Simulation summary

HfMo2 in Fd-3m, no. 227
functional: revTPSS
lattice constant a: 7.507 Å
measured: a = 7.56 Å (C15 Cu2Mg type)

BaCuB2O5 in C2, no. 5
functional: revPBE+D3
spin moment of Cu: 0.60 μB

GdAg2 in I4/mmm, no. 139
functional: B3LYP
spin moment of Gd: 7.13 μB

Ti2AlN MAX phase
functional: OFR2
volume: 12.9 Å³/atom

PbHfO3 in Pbam, no. 55
functional: vdW-DF3-opt2
isotropic shear modulus: 77.2 GPa
isotropic Young's modulus: 195 GPa
isotropic Poisson's ratio: 0.263
elastic constant C11: 214 GPa
elastic constant C12: 95.5 GPa
elastic constant C13: 62.4 GPa

Be3Al2Si6O18 in P6/mcc, no. 192
functional: r²SCAN+rVV10
static permittivity: 5.2
measured: static permittivity 6.75 (beryl)

monoclinic CuF2 in P21/c
functional: DFT (PBEsol)
energy of formation: -1.48 eV/atom
measured: formation enthalpy -540 kJ/mol (298 K)

CuCrO2 in R-3m
functional: r²SCAN0
bulk modulus: 184 GPa
measured: bulk modulus 156 GPa (3-layer polytype, powder, synchrotron XRD in diamond anvil cell)

rock-salt KBr in Fm-3m, no. 225
functional: HSEsol
energy of formation: -1.89 eV/atom
measured: formation enthalpy -2.04 eV/atom (298 K)

orthorhombic Bi2WO6 in Pca2_1, no. 29, using the r²SCAN-relaxed structure
functional: LC-ωPBE
calculated least direct gap: 8.47 eV

Cu4O3 in I4_1/amd, no. 141
functional: optB86b-vdW
energy of formation: -0.58 eV/atom

CeOs4P12 in Im-3, no. 204
functional: PBE0
bulk modulus: 201 GPa
measured: bulk modulus 150 GPa (filled skutterudite, LaFe4P12 type, x-ray diffraction)